half-Heusler HfPtGe [F-43m] (+2% biaxial strain in the (110) plane, other dimensions held) was studied in GGA-PBEsol, where its average nearest-neighbor distance ⟨dNN⟩ equals 2.670 angstrom, its minimum first-shell distance around Hf equals 2.674 angstrom and its d_max from Hf to its first coordination shell equals 2.690 angstrom. Al1 Ga1 P2 [P3m1] was studied in PET-OMAD-S (machine-learned potential), where its G_Hill equals 42.53 GPa, its isotropic Young's modulus in the Voigt–Reuss–Hill (VRH) scheme equals 108.3 GPa, its elastic stiffness c11 equals 141.0 GPa, its elastic stiffness c12 equals 56.09 GPa, its elastic stiffness c13 equals 39.25 GPa and its elastic stiffness c33 equals 164.9 GPa. Within r²SCAN, VSe (vanadium(II) selenide) [P63/mmc] (remark: not the ground state) is found to have a magnetization M of 1.49 Bohr magnetons per atom. Within GGA-PBEsol, 3C-SiC [F-43m] (remark: without LO-TO splitting) is found to have a highest optical phonon frequency at Γ of 786 cm^-1. In the lab, it shows a highest zone-centre phonon of 797.5 cm⁻¹ (3C (zinc blende), 292 K, FTIR reflectance). C (carbon) [Fd-3m] (+1.6% strain applied along the [001] axis) was studied in GGA-PBEsol, where its density equals 3.519 g cm⁻³, its average nearest-neighbor distance ⟨dNN⟩ equals 1.544 angstrom, its minimum first-shell distance around C equals 1.544 angstrom, its d_max from C to its first coordination shell equals 1.544 angstrom and its average Poisson strain equals -0.172 %. As measured, unstrained C (diamond, Fd-3m) has a density of 3.5152 g/cm³ (298 K, natural, average of 35 diamonds). Within HSE06+D3(BJ), chalcopyrite zinc tin diarsenide is found to have a calculated energy gap of 0.73 eV. In experiments on it, the band gap is 0.7 eV (polycrystal, thermal gap from Arrhenius slope of high-temperature conductivity). Within GGA-PBE, α-elemental bismuth (remark: doubtful) is found to have an average DOS within approximately ±0.2 eV of the Fermi level of 0.075 states/eV per atom. Within GGA-PBEsol, C2 N1 Ta1 Zr2 [P3m1] (remark: without LO-TO splitting) is found to have a highest optical phonon frequency at Γ of 607 cm^-1. Within GGA-PBEsol, NaSbF6 [Fm-3m] (at 10 GPa) is found to have a mean atomic volume of 15.0 Å³/atom. Experiment gives NaSbF6 (Fm-3m) at ambient pressure a volume of 17.13 Å³/atom (diffraction). Within GGA-PBEsol, B1 C1 Zr2 [P-3m1] is found to have a Debye characteristic temperature from elastic data of 588.4 K. Ba3 Pb1 Se4 [Pm-3m] was studied in GGA-PBE (remark: doubtful: the cell and its end members may not have kept one structure), where its mixing energy relative to BaSe and PbSe in the Fm-3m structure equals 16.39 meV/atom. Within GGA-PBEsol, rock-salt scandium monoselenide is found to have a K0 of 92 GPa. HfZrTi2N4 [P4mm] was studied in SevenNet-0 (machine-learned potential), where its formation energy equals -1.76 eV per atom. wurtzite BP [P63mc] (+2% uniaxial strain along [0001]) was studied in GGA-PBEsol, where its K0 equals 158 GPa. Experimentally, unstrained BP (F-43m) has a bulk modulus of 173 GPa. Ta1 Zn2 [Fd-3m] was studied in r²SCAN, where its electron-phonon coupling constant λ equals 0.269 and its electron mean free path λ (300 K) equals 8.128 nm. rock-salt CaSe [Fm-3m] (+1% biaxial strain in the (001) plane) was studied in HSE06@PBE, where its calculated energy gap equals 3.11 eV. Experiment gives unstrained CaSe (NaCl structure, Fm-3m) a band gap of 3.85 eV (2 K, indirect, X-Gamma).